DFT results

Within GGA-PBEsol, the (100) surface plane of Cs2GeI4 in I4/mmm (5.8 Å thin film) is found to have a calculated bandgap energy of 1.7 eV.

The (0001) surface plane of CdSb2 in P-3m1 (5.5 Å thin film) was studied in LDA (remark: doubtful), where its density of electronic states g(E) within roughly 0.2 eV on either side of the Fermi level equals 0.800 states/eV per atom.

V_{Ir}^0 (site 1 of 4) in ScTi2Ir9 in P4/mmm (48-site supercell, all Δμ = 0 relative to the elemental phases) was studied in HSE (remark: doubtful: it includes the strain energy of another functional's geometry), where its defect formation enthalpy ΔH_f equals 2.7 eV.

The (11-20) surface plane of CaPtGa in P-6m2 (6.4 Å thin film) was studied in HISS (remark: doubtful: it includes the strain energy of another functional's geometry), where its surface energy equals 1.1 J m-2.

The (11-20) surface plane of O3-sodium titanium disulfide (10.4 Å thin film) was studied in SevenNet-l3i5 (machine-learned potential), where its surface energy equals 0.5 J m-2.

Within PET-OMat-S (machine-learned potential), Se_{N} (site 3 of 3) in Y2C3N6 in C2/m (1 of 18 replaced) is found to have a substitution energy E_sub of 3.7 eV.

Within B1WC, herzenbergite (tin(II) sulfide) is found to have a calculated widest DOS gap near the Fermi level E_F of 1.561 eV and a calculated occupied-unoccupied gap of 1.561 eV. When it is measured, the band gap is 1.16 eV (orthorhombic (GeS-type, Pnma), single crystal, 20 K, x-polarised optical absorption).

The (010) surface plane of Li2BrI in Cm (6.5 Å thin film) was studied in HISS, where its E_vac − E_VBM equals 7.5 eV.